Calculated properties

With r²SCAN, we obtain for monoclinic Sc4O3S3 (P2/m, No. 10) (under 8 GPa) a lattice parameter along the a axis of 6.107 Å, a b of 3.297 Å, a unit-cell parameter c of 7.418 Å, a ρ_calc of 3.672 g/cm3, a ⟨dNN⟩ of 2.214 Å and a shortest O–neighbor distance in the first coordination shell of 2.065 Å.

With SevenNet-l3i5 (machine-learned potential), we obtain for tetragonal ordered PbS0.5Se0.5 (P4/mmm, No. 123) a total-energy difference E − E_C2/m of 5.46 meV per atom.

With PBEsol, we obtain for Ta4CN (P312) (+1.6% biaxial strain in the (11-20) plane, other dimensions held) a ⟨dNN⟩ of 2.169 Å, a shortest Ta–neighbor distance in the first coordination shell of 2.163 Å and a distance from Ta to its farthest first-shell neighbor of 2.192 Å.

Calculations on C15 Fe2Lu ((001)-layered antiferromagnetic order) with LDA (VWN) yield an average DOS within approximately ±0.2 eV of the Fermi level of 1.741 states/eV per atom and a highest spin magnetic moment among all atomic sites of 1.118 μB. Experimentally, Fe2Lu (C15 cubic Laves, Fd-3m) has an ordered moment of 1.7 μB (for Fe, neutron diffraction).